DFT results

Crystal, Space group, System, experiment, Method, Remark, Volume [Å³/atom]
tetragonal FePO4, No. 88, P = 6 GPa, FePO4 (P3121) at ambient pressure: volume = 13.73 Å³/atom (diffraction), r2SCAN, -, 9
monoclinic TeAsI, No. 11, +1.2% biaxial strain parallel to (100), -, PET-OMat-S+D3(BJ) (machine-learned potential), -, 32
cubic Cs2PoI6, No. 225, -, volume = 45.52 Å³/atom (diffraction), r2SCAN+D3(BJ), -, 46
AuNiS2, P63/mmc, -, -, PET-OMat-S (machine-learned potential), -, 18
tetragonal Nb4VRu5, No. 123, -, -, r2SCAN, -, 15
trigonal VW3S4Te4, No. 156, -, -, rVV10, -, 22
cubic Rn, No. 229, P = 3 GPa, -, LDA+SOC, -, 45
orthorhombic V3GeO8, No. 71, -, -, r2SCAN, -, 10
tetragonal Li2YbGdF8, No. 82, -, -, SevenNet-0 (machine-learned potential), -, 12
NiAl3, P63/mmc, -, -, TM, -, 14
tetragonal AlTaN2O, No. 99, P = 10 GPa, -, MACE-MPA-0 (machine-learned potential), doubtful: it relaxed to a cell whose proportions differ from the given one's by over 8%, 12
monoclinic Au2InPd7Sn2, No. 8, P = 10 GPa, -, r2SCAN, -, 16
wurtzite MgSe, -, -, -, r2SCAN, -, 26
Sc5Al3C, P63/mcm, -, -, PBEsol, -, 19
Ti3GaC, Pm-3m, -, -, r2SCAN, -, 14
ZnWO4, I41/a, -, "ZnWO4 (P2/c): volume = 11.07 Å³/atom (293 K, diffraction)", SevenNet-l3i5 (machine-learned potential), -, 12